- Zr3Co3Zn2Hg (space group Amm2), biaxially strained by -1.5% in the (001) plane: DFT (PBEsol) lattice constant a 6.540 Å, lattice constant b 11.80 Å, lattice constant c 7.152 Å, density 9.406 g/cm³, mean distance to the nearest neighbour 2.538 Å, shortest distance from Zr to its first shell of neighbours 2.614 Å
- BaPbAu2As2 (space group P-3m1), +0.8% biaxial strain in the (11-20) plane: DFT (LDA) density of states within about 0.2 eV of the Fermi level 0.173 states/eV per atom
- Zn2Si2PSb2As (space group C2), +3% biaxial strain in the (001) plane: DFT (PBEsol) volume 24 Å³ per atom
- Al3NbMo4 (space group P4/mmm): DFT (r2SCAN) theoretical band gap 0.0 eV
- UMn2 (space group Fd-3m): optPBE-vdW (remark: doubtful) density of states within about 0.2 eV of the Fermi level 1.827 states/eV per atom, spin polarisation near the Fermi level 4.29 %, largest spin moment on one atom 1.191 μB
- Cd2Hg4S3Se3 (space group P3m1), biaxially strained by +2.4% in the (0001) plane: Stillinger-Weber (force field) volume 27 Å³ per atom
- LaCoC2 (space group P41): DFT (PBEsol) formation energy -0.3 eV per atom
- Na2SiN2 (space group C2/m): MGGAC mean electron effective mass 0.31 electron masses
- cubic strontium titanate (space group Pm-3m): DFT (PBEsol) (remark: doubtful) hole mass (harmonic mean over directions) 1.114 m_e
- TaPd6Ni2 (space group C2/m): DFT (r2SCAN) volume 14 Å³ per atom
- BaTiTe3 (space group P3m1): DFT (PBEsol) (remark: without LO-TO splitting) highest zone-center phonon frequency 230 cm⁻¹
- carbon dioxide (space group Pbcn), at a pressure of 1 GPa: HSE06+BSE binding energy of the lowest direct exciton 4.282 eV, refractive index at 589 nm with excitons 1.538 [experiment: CO2 (solid, Pa-3) at ambient pressure: refractive index 1.41 (at 589 nm)]
- Cu2SnSTe2 (space group P3m1): DFT (r2SCAN) formation energy -0.1 eV per atom
- CsFeF6 (space group R-3): hybrid DFT (HSE06) (remark: doubtful: it includes the strain energy of another functional's geometry) formation energy -2.1 eV per atom
- Y2Ni2Ga3 (space group C2/m), applied [010]–[001] shear of +4.5%: PET-OMat-S (machine-learned potential) energy relative to the unstrained cell 7.846 meV/atom, shear stress 3.123 GPa
- ZnSiO3 (space group Ibam), +1% uniaxial strain along [001]: DFT (r2SCAN) volume 14 Å³ per atom [experiment: unstrained ZnSiO3 (C2/c): volume 11.05 Å³/atom (diffraction)]
- SrNi2Ga2 (space group P4/nmm): hybrid DFT (HSE06) formation energy -0.4 eV per atom
- fluorine (space group Fmmm), at a pressure of 6 GPa: HSE06+D3 theoretical band gap 5.3 eV
- Ni8N (space group Fm-3m), no spin: vdW-DF-cx (remark: doubtful: it includes the strain energy of another functional's geometry) energy relative to the ferromagnetic start 6.24 meV per Ni atom
- CoPtSi (space group P4/nmm), -2.25% [001] uniaxial strain: DFT (PBEsol) density of states within about 0.2 eV of the Fermi level 0.764 states/eV per atom, energy relative to the unstrained cell 3.964 meV/atom, uniaxial stress, positive in tension -4.711 GPa
- K2CdGe (space group Cmcm): DFT (PBEsol) bulk modulus 17 GPa
- NaLiRu2Se6 (space group C2): DFT (LDA) density of states within about 0.2 eV of the Fermi level 0.292 states/eV per atom
- MoSi2-type Ti2Pd (space group I4/mmm), +1.5% [001] uniaxial strain: v2-sregTM density of states within about 0.2 eV of the Fermi level 0.662 states/eV per atom, mean Fermi velocity 4.039 10⁵ m/s
- ZrCo5 (space group F-43m): WC (remark: doubtful: it includes the strain energy of another functional's geometry) formation energy -0.2 eV per atom
- Ag2CdSiSe2Te2 (space group Fmm2), +2% equibiaxial strain in (001), other strain components zero: hybrid DFT (HSE06) theoretical smallest direct gap 0.949 eV, energy relative to the unstrained cell 6.376 meV/atom, mean in-plane stress, positive in tension 1.814 GPa
- BaLa5S8 (space group I-4): SevenNet-0 (machine-learned potential) volume 25 Å³ per atom
- Xe (space group Im-3m): SevenNet-0+D3(BJ) (machine-learned potential) volume 64 Å³ per atom
- SrMgYTaO6 (space group F-43m): hybrid DFT (HSE06) (remark: doubtful: two programs disagree under PBEsol) mean electron effective mass 1.06 electron masses
- La2S2HF (space group P-6m2), lattice parameters set to La2Se2HF values: TASK hole mass (harmonic mean over directions) 1.175 m_e
- Sr2PI (space group R-3m): DFT (PBEsol) elastic Debye temperature 222.7 K
- RbCuInF6 (space group P-31m): PBEsol+DMFT largest lasting moment of a d shell in the paramagnet 0.960 μB, largest instantaneous moment of a d shell 0.981 μB
- Mn2CoSn (space group F-43m), at a pressure of 20 GPa: hybrid DFT (HSE06) (remark: doubtful) theoretical band gap 0.0 eV